DFT results

crystal; symmetry; system; functional; remark; result; experimental value
CrOCl; -; sheet, +1% uniaxial strain in its plane, at right angles to a shortest lattice vector; LDA (VWN)+U; -; largest on-site spin moment 2.699 Bohr magnetons; -
chalcopyrite copper aluminum ditelluride; -; uniaxial [001] strain of -0.75%; HSE06; -; volume per atom 27.6 Å^3/atom; -
Ti4MoGeSi2; No. 44; -; HSE06; -; theoretical bandgap 0.00 eV; -
PdSiS; Pca21; -; GLLB-SC; -; electron effective mass m* 0.18 m_e; -
Nb2MoWSe8; Pm; +1% biaxial strain in the (001) plane; r2SCAN+D3(BJ); -; "density of states within about 0.4 eV of the Fermi energy 0.377 states/eV per atom; elastic strain energy 2.431 meV/atom; mean in-plane stress σ_∥ (positive = tensile) 2.084 GPa"; -
Hf2NbB6; P6/mmm; -; r2SCAN; -; bulk modulus B_0 273 GPa; -
B5PBi2Sb2; No. 119; -; SCAN; -; density of states within about 0.2 eV of the Fermi energy 0.027 states/eV per atom; -
CsKNa2Te2; I-4m2; -; r2SCAN; -; electron effective mass m* 0.25 m_e; -
HfTiSSe3; Pm; +4.5% shear strain between [010] and [100]; vdW-DF-C09; -; theoretical bandgap 0.00 eV; -
Ti4S2Se5Te; No. 156; cell parameters taken from Zr4S2Se5Te; r2SCAN+D3(BJ); -; "R(589 nm) 37.98 %; 589 nm refractive index 3.194; k (589 nm) 1.735; 193 nm refractive index 1.200; k (193 nm) 1.107"; -
Al3As2Sb; No. 71; -; HSE06; -; min. optical phonon freq. at Γ (imag. as negative) -56.12 cm^-1; -
alpha-GeSe; Pnma; -; r2SCAN+rVV10; -; volume per atom 23.7 Å^3/atom; volume = 22.57 Å³/atom (diffraction)
Na2LiWO3H3; No. 146; -; HSE06; -; theoretical bandgap 4.71 eV; -
B20 PtAl; No. 198; uniaxial [001] strain of -1.6%; PBEsol+SOC; -; "density of states within about 0.2 eV of the Fermi energy 0.196 states/eV per atom; elastic strain energy 2.703 meV/atom; uniaxial stress σ (positive in tension) -3.793 GPa"; -
bcc cesium; -; -; PBEsol; -; "density 2.034 g/cc; mean NN distance 5.204 angstrom; cell parameter a 6.009 angstrom; avg. NN distance at the Cs site (8 neighbors) 5.204 angstrom"; density = 1.903 g/cm³ (273 K), a = 6.06 Å (bcc)
BaHgPb; No. 194; -; r2SCAN; -; formation energy -0.64 eV atom⁻¹; -
U3O8; Cmmm; +1.5% biaxial strain in the (010) plane; PBEsol+SOC; doubtful; "density of states within about 0.4 eV of the Fermi energy 0.955 states/eV per atom; largest on-site spin moment 0.453 Bohr magnetons; maximum absolute local orbital moment 0.693 Bohr magnetons"; -
Ba4PtAg; C2/m; -; r2SCAN; -; density of states within about 0.2 eV of the Fermi energy 0.748 states/eV per atom; -
Ag2TiSe3; Cmc21; -; MACE-MPA-0 (machine-learned potential); -; bulk modulus B_0 34 GPa; -
B6NP4As; No. 156; -; sX-LDA; -; theoretical smallest valence-to-conduction band gap at the same k-point 0.699 eV; -
HfTaNbN3; No. 156; -; MS2; -; density of states within about 0.2 eV of the Fermi energy 0.405 states/eV per atom; -
ordered Hf0.5Ti0.5O2; No. 6; -; PBEsol+DMFT; -; theoretical bandgap 3.75 eV; Hf0.5Ti0.5O2 (orthorhombic, Pbcn): optical gap = 3.42 eV (film, annealed, indirect allowed transition, XPS Hf:Ti 0.38:0.62, optical absorption)
W2TiS2Se4; No. 156; uniaxial [11-20] strain of -3.6%; PBEsol+DMFT; -; theoretical bandgap 0.00 eV; -
NaZnI3; No. 12; -; rev-vdW-DF2; -; electron effective mass m* 0.27 m_e; -
Mg4SSe2Te; No. 21; chemically ordered, C222; HSE06; -; formation energy -1.33 eV atom⁻¹; -
CBrN; No. 107; at a pressure of 4 GPa; PET-OMAD-S+D3(BJ) (machine-learned potential); without LO-TO splitting; highest optical phonon frequency at Γ 2224 cm^-1; CBrN (Pmmn) at ambient pressure: highest zone-centre phonon = 2190 cm⁻¹ (polycrystal, 78 K, Raman)
LiBa2Fe2N3; No. 15; -; PBEsol; -; magnetic moment 0.00 μB/atom; -
Ta5W4Ru; No. 123; -; PET-OMat-S (machine-learned potential); -; "Hill-averaged shear modulus G_H 81.91 GPa; aggregate Young's modulus Y (VRH) 220.7 GPa; single-crystal elastic constant C11 365.0 GPa; single-crystal elastic constant C12 186.8 GPa; single-crystal elastic constant C13 172.2 GPa; single-crystal elastic constant C33 372.0 GPa"; -
NbNi4Co; No. 216; -; rev-vdW-DF2; -; theoretical bandgap 0.00 eV; -
Nb5AlC2; P-6m2; -; r2SCAN; -; density of states within about 0.2 eV of the Fermi energy 0.567 states/eV per atom; -
La2Pd2Cu; No. 12; -; r2SCAN; -; "density 7.893 g/cc; mean NN distance 2.759 angstrom; cell parameter a 11.01 angstrom; b-axis lattice constant 4.259 angstrom; c 11.32 angstrom; β (conventional cell) 118.6 degrees"; -
PdCu4In3; P3m1; -; PET-OMat-S (machine-learned potential); -; "single-crystal elastic constant C44 13.18 GPa; Poisson's ratio ν_H in the Hill approximation 0.404; longitudinal sound speed in the polycrystalline material 3.410 km s⁻¹; S-wave velocity of the polycrystalline material 1.370 km s⁻¹; Debye characteristic temperature from elastic data 178.6 K"; -